Simulation summary

crystal, space group, functional, result, lab value
C14N4Cl4F6, P-1, r²SCAN+rVV10, atomic volume 13.2 Å³/atom, "volume 13.59 Å³/atom (100 K, diffraction)"
La2Rh3Ge, "R-3m, #166", DFT-r2SCAN, ρλ along the worst axis 16.9 ×10⁻¹⁶ Ω m², -
Nb2FePd, P4/mmm, DFT-r2SCAN, real permittivity ε′ at 633 nm -4.6; ε″(633 nm) 22, -
PdTe2, "Pnma, #62", r²SCAN+rVV10, real permittivity ε′ at 633 nm -14; ε″(633 nm) 25, -
LaNdAl2O6, Imm2, DFT-r2SCAN, atomic volume 10.8 Å³/atom, -
BaPd(SeO3)2, "C2/c, #15", DFT-r2SCAN, G 13.6 GPa; modulus of elasticity 36.9 GPa; Poisson's ratio (μ) 0.35; volumetric mass density 4.78 g/cm³; bulk modulus of elasticity 35.5 GPa; universal elastic anisotropy index 4.3, -
Sc5TiPd6, "Immm, #71", DFT-r2SCAN, average Bader charge of Sc 1.60 e; average Bader charge of Ti 1.46 e; average Bader charge of Pd -1.58 e, -
LiFe2I2Br6, P-1, DFT-HSE06, maximum absolute site-projected moment within Fe spheres 3.88 μ_B; maximum absolute site-projected moment within I spheres 0.16 μ_B; maximum absolute site-projected moment within Br spheres 0.14 μ_B, -
C10H4N2S2, "P-1, #2", DFT-HSE06, computed band gap 2.37 eV, -
TaGa3, I4/mmm, DFT-r2SCAN, interband part of Im ε(ω) at a photon energy of 3 eV 35; interband part of Im ε(ω) at a photon energy of 5 eV 18, -
Na3TaSe2S2, "Fmm2, #42", r²SCAN+rVV10, sulfur electric field gradient (V_zz) -1.04 ×10²¹ V/m²; electric field gradient asymmetry η at the sulfur nucleus 0.38; modulus of the sulfur nuclear quadrupole coupling e²Qq/h 1.74 MHz; frequency of the uppermost S NQR line 0.892 MHz, -
C7H8ClNO, "P21/c, #14", r²SCAN+rVV10, oxygen electric field gradient (V_zz) -18.0 ×10²¹ V/m²; electric field gradient asymmetry η at the oxygen nucleus 0.33; modulus of the oxygen nuclear quadrupole coupling e²Qq/h 11.1 MHz; frequency of the uppermost O NQR line 3.27 MHz; nitrogen electric field gradient (V_zz) 1.83 ×10²¹ V/m²; electric field gradient asymmetry η at the nitrogen nucleus 0.85, -
ScNb, "P21/m, #11", DFT-r2SCAN, scandium electric field gradient (V_zz) 1.70 ×10²¹ V/m²; electric field gradient asymmetry η at the scandium nucleus 0.71; modulus of the scandium nuclear quadrupole coupling e²Qq/h 9.05 MHz; frequency of the uppermost Sc NQR line 1.84 MHz; niobium electric field gradient (V_zz) -3.69 ×10²¹ V/m²; electric field gradient asymmetry η at the niobium nucleus 0.11, -
YSc2Ag2, "P4/mbm, #127", DFT-r2SCAN, orbital-resolved DOS at E_F for Y 4d (eV⁻¹ per Y atom) 1.36; orbital-resolved DOS at E_F for Sc 3d (eV⁻¹ per Sc atom) 1.29; orbital-resolved DOS at E_F for Ag 4d (eV⁻¹ per Ag atom) 0.052, -
ScNb2Si2, P4/mbm, DFT-r2SCAN, scandium electric field gradient (V_zz) -1.11 ×10²¹ V/m²; electric field gradient asymmetry η at the scandium nucleus 0.00; modulus of the scandium nuclear quadrupole coupling e²Qq/h 5.93 MHz; frequency of the uppermost Sc NQR line 1.27 MHz; niobium electric field gradient (V_zz) 1.38 ×10²¹ V/m²; electric field gradient asymmetry η at the niobium nucleus 0.79, -
CaMg2WN4, Pmn21, r²SCAN with spin–orbit coupling, r2SCAN E_g w/ SOC 3.76 eV, -